r2SCAN run on Ir1 Pt1 Ta1 Zn1 in I-4m2 finished: lattice constant a = 3.991 Å, lattice constant c = 7.523 Å, density = 17.56 g/cm³, mean distance to the nearest neighbour = 2.742 Å, mean distance from Ir to its 12 nearest neighbours = 2.769 Å
HSE06 run on La1 Nb1 O8 Zr2 in I-4 finished: lattice constant a = 5.280 Å, lattice constant c = 10.69 Å, density = 6.041 g/cm³, mean distance to the nearest neighbour = 2.002 Å
r2SCAN run on Ta6C5 in C2/m, -2% biaxial strain in the (001) plane finished: lattice constant a = 5.336 Å, lattice constant b = 9.254 Å, lattice constant c = 5.502 Å, density = 14.82 g/cm³, mean distance to the nearest neighbour = 2.146 Å, shortest distance from C to its first shell of neighbours = 2.128 Å
r2SCAN run on Ge1 Hg1 Mg2 in Fm-3m finished: lattice constant a = 6.822 Å, density = 6.733 g/cm³, mean distance to the nearest neighbour = 2.954 Å
r2SCAN run on ordered Hf1.5Zr0.5Rh in P4mm finished: lattice constant a = 3.263 Å, lattice constant c = 10.57 Å, density = 12.28 g/cm³, mean distance to the nearest neighbour = 2.824 Å, mean distance from Zr to its 14 nearest neighbours = 3.121 Å
PBEsol run on HgBiOSe in C2 finished: lattice constant a = 5.547 Å, lattice constant b = 5.525 Å, lattice constant c = 11.64 Å, density = 9.597 g/cm³, mean distance to the nearest neighbour = 2.408 Å, β of the conventional cell = 101.8 °
PBEsol run on Li1 N9 Na2 in C2/m finished: lattice constant a = 5.992 Å, lattice constant b = 10.63 Å, lattice constant c = 5.133 Å, density = 1.899 g/cm³, mean distance to the nearest neighbour = 1.482 Å, β of the conventional cell = 106.9 °
r2SCAN run on Pd1 Ta1 in P4/nmm, under biaxial strain of +3% in the (001) plane finished: lattice constant a = 3.386 Å, lattice constant c = 5.881 Å, density = 14.15 g/cm³, mean distance to the nearest neighbour = 2.735 Å, shortest distance from Pd to its first shell of neighbours = 2.735 Å, longest distance from Pd to its first shell of neighbours = 3.386 Å
r2SCAN run on La1 Ni2 P2 in I4/mmm, at 5 GPa finished: lattice constant a = 3.959 Å, lattice constant c = 9.472 Å, density = 7.118 g/cm³, mean distance to the nearest neighbour = 2.434 Å, shortest distance from Ni to its first shell of neighbours = 2.277 Å, longest distance from Ni to its first shell of neighbours = 2.277 Å [measured: La1 Ni2 P2 (I4/mmm) at ambient pressure: a = 4.007, c = 9.632 Å (295 K, X-ray diffraction)]
r2SCAN run on TiTaWRu in P4mm finished: lattice constant a = 3.148 Å, lattice constant c = 6.348 Å, density = 13.56 g/cm³, mean distance to the nearest neighbour = 2.723 Å
r2SCAN run on Mg2C3 in Pnnm, -3.6% biaxial strain in the (001) plane finished: lattice constant a = 5.074 Å, lattice constant b = 6.172 Å, lattice constant c = 3.849 Å, density = 2.332 g/cm³, mean distance to the nearest neighbour = 1.650 Å, shortest distance from C to its first shell of neighbours = 1.317 Å [measured: Mg2C3 (Pnnm): a = 5.279 Å (powder X-ray diffraction, on the paper's own axes); unstrained Mg2C3 (Pnnm): density 2.204 g/cm³ (X-ray)]
r2SCAN run on Br1 I1 Sr1 in P4/nmm finished: lattice constant a = 5.026 Å, lattice constant c = 8.349 Å, density = 4.637 g/cm³, mean distance to the nearest neighbour = 3.223 Å, mean distance from Sr to its 9 nearest neighbours = 3.438 Å
r2SCAN run on C4 Mo1 V4 in I4/m finished: lattice constant a = 6.602 Å, lattice constant c = 4.132 Å, density = 6.413 g/cm³, mean distance to the nearest neighbour = 1.986 Å
r²SCAN+D3(BJ) run on F4 Ta1 in I4/mmm finished: lattice constant a = 4.065 Å, density = 6.551 g/cm³, mean distance to the nearest neighbour = 1.942 Å, mean distance from Ta to its 6 nearest neighbours = 1.982 Å
r2SCAN run on ordered PtI0.5Br1.5 in P1, under biaxial strain of -2% in the (001) plane finished: lattice constant a = 6.223 Å, lattice constant b = 6.606 Å, lattice constant c = 8.985 Å, density = 6.966 g/cm³, mean distance to the nearest neighbour = 2.469 Å, shortest distance from I to its first shell of neighbours = 2.566 Å
PBEsol run on As1 Be1 H1 Mg1 in P3m1 finished: lattice constant a = 3.687 Å, lattice constant c = 4.324 Å, density = 3.564 g/cm³, mean distance to the nearest neighbour = 1.825 Å, mean distance from Mg to its 3 nearest neighbours = 2.159 Å
r2SCAN run on Pt3 Ru2 in R-3m, under biaxial strain of +1.6% in the (0001) plane finished: lattice constant a = 2.768 Å, lattice constant c = 33.66 Å, density = 17.56 g/cm³, mean distance to the nearest neighbour = 2.693 Å, shortest distance from Pt to its first shell of neighbours = 2.758 Å, longest distance from Pt to its first shell of neighbours = 2.836 Å
r2SCAN run on Sr2Zn2Al in Immm finished: lattice constant a = 4.517 Å, lattice constant b = 5.824 Å, lattice constant c = 10.06 Å, density = 4.179 g/cm³, mean distance to the nearest neighbour = 2.918 Å
r2SCAN run on ordered CaS0.8Se0.2 in C2/m finished: lattice constant a = 13.47 Å, lattice constant b = 4.061 Å, lattice constant c = 9.951 Å, density = 2.857 g/cm³, mean distance to the nearest neighbour = 2.845 Å, β of the conventional cell = 119.5 °
r2SCAN run on Ge1 Ir1 Ti1 in P-6m2, uniaxial strain ε = +0.75% along [0001] finished: lattice constant a = 4.250 Å, lattice constant c = 2.887 Å, density = 11.50 g/cm³, mean distance to the nearest neighbour = 2.584 Å, shortest distance from Ti to its first shell of neighbours = 2.847 Å, longest distance from Ti to its first shell of neighbours = 2.887 Å
r2SCAN run on As1 Co2 Ge1 Y1 in Fmm2 finished: lattice constant a = 5.673 Å, lattice constant b = 5.682 Å, lattice constant c = 9.745 Å, density = 7.492 g/cm³, mean distance to the nearest neighbour = 2.471 Å, mean distance from Ge to its 5 nearest neighbours = 2.368 Å
HSE06 run on Mg2Cd5STe6 in R3m, +2.4% biaxial strain in the (0001) plane finished: lattice constant a = 4.664 Å, lattice constant c = 76.44 Å, density = 4.872 g/cm³, mean distance to the nearest neighbour = 2.767 Å, shortest distance from S to its first shell of neighbours = 2.433 Å, longest distance from S to its first shell of neighbours = 2.755 Å
r2SCAN run on Hg2 Mg1 S6 Zn3 in Cm finished: lattice constant a = 20.62 Å, lattice constant b = 3.938 Å, lattice constant c = 6.512 Å, density = 5.111 g/cm³, mean distance to the nearest neighbour = 2.378 Å, β of the conventional cell = 90.05 °
HSE06 run on Mg2Hg5S7 in R3m finished: lattice constant a = 4.143 Å, lattice constant c = 70.64 Å, density = 6.053 g/cm³, mean distance to the nearest neighbour = 2.516 Å, shortest distance from Mg to its first shell of neighbours = 2.453 Å, longest distance from Mg to its first shell of neighbours = 2.490 Å